- As2GeSc4Te4 [P2/m, no. 10]: r2SCAN+rVV10 average volume per atom 26 Å³ per atom
- ReTa3 [Immm, no. 71]: PBEsol average volume per atom 17 Å³ per atom
- NbRh2Ti [I4/mmm, no. 139]: r2SCAN average volume per atom 15 Å³ per atom
- NdPaO4 [Fd-3m]: r2SCAN average volume per atom 14 Å³ per atom
- Al4As13Cs6Ga13Si4 [F-43m, no. 216]: r2SCAN+rVV10 average volume per atom 24 Å³ per atom
- C2HfZr [R-3m, no. 166]: r2SCAN average volume per atom 13 Å³ per atom
- Ga3Zr [Pm-3m, no. 221]: r2SCAN average volume per atom 17 Å³ per atom; vs experimental value: Ga3Zr (I4/mmm): volume = 17.21 Å³/atom (diffraction)
- bismuthyl nitrate [P2_1/m, no. 11]: optB86b-vdW average volume per atom 16 Å³ per atom
- diiron trioxide [Imma, no. 74]: r2SCAN+U average volume per atom 11 Å³ per atom; vs experimental value: Fe2O3 (R-3c): volume = 10.06 Å³/atom (diffraction)
- CuHf6Li2Sc2Se8Te8 [P3m1, no. 156], without spin polarization: r2SCAN+rVV10 average volume per atom 26 Å³ per atom
- Al4Fe3Mn [P4/mmm, no. 123]: r2SCAN average volume per atom 13 Å³ per atom
- CaNi2Zn3 [P6/mmm, no. 191]: r2SCAN average volume per atom 15 Å³ per atom
- O6SnTa2 [P-1, no. 2]: r2SCAN average volume per atom 16 Å³ per atom; vs experimental value: O6SnTa2 (Cc): volume = 12.85 Å³/atom (diffraction)
- cubic mercury difluoride: r2SCAN average volume per atom 14 Å³ per atom; vs experimental value: volume = 14.17 Å³/atom (diffraction)
- Cu6PtO8 [C2/m]: r2SCAN average volume per atom 11 Å³ per atom
- GeSi2Te6Zr [R3, no. 146]: r2SCAN+D4 average volume per atom 31 Å³ per atom
- double perovskite strontium iron molybdenum oxide [I4/m, no. 87]: r2SCAN average volume per atom 12 Å³ per atom; vs experimental value: Sr2FeMoO6 (I4/mmm): volume = 12.28 Å³/atom (diffraction)
- CsO2V [P2_12_12_1, no. 19]: r2SCAN+U average volume per atom 19 Å³ per atom
- BiHgO2Cl [P21/m]: r2SCAN+D4 average volume per atom 19 Å³ per atom
- Ba2P2Zn [Ibam, no. 72]: r2SCAN average volume per atom 29 Å³ per atom
- Be2CN4Si3 [P2_1, no. 4]: HSE06 average volume per atom 9 Å³ per atom
- AgCaPd6 [P4/mmm, no. 123]: r2SCAN average volume per atom 16 Å³ per atom
- protactinium(V) fluoride [Cmc2_1, no. 36]: r2SCAN average volume per atom 17 Å³ per atom
- Ag4AsCd2In7Li6S16Se4 [I-4, no. 82]: r2SCAN+rVV10 average volume per atom 24 Å³ per atom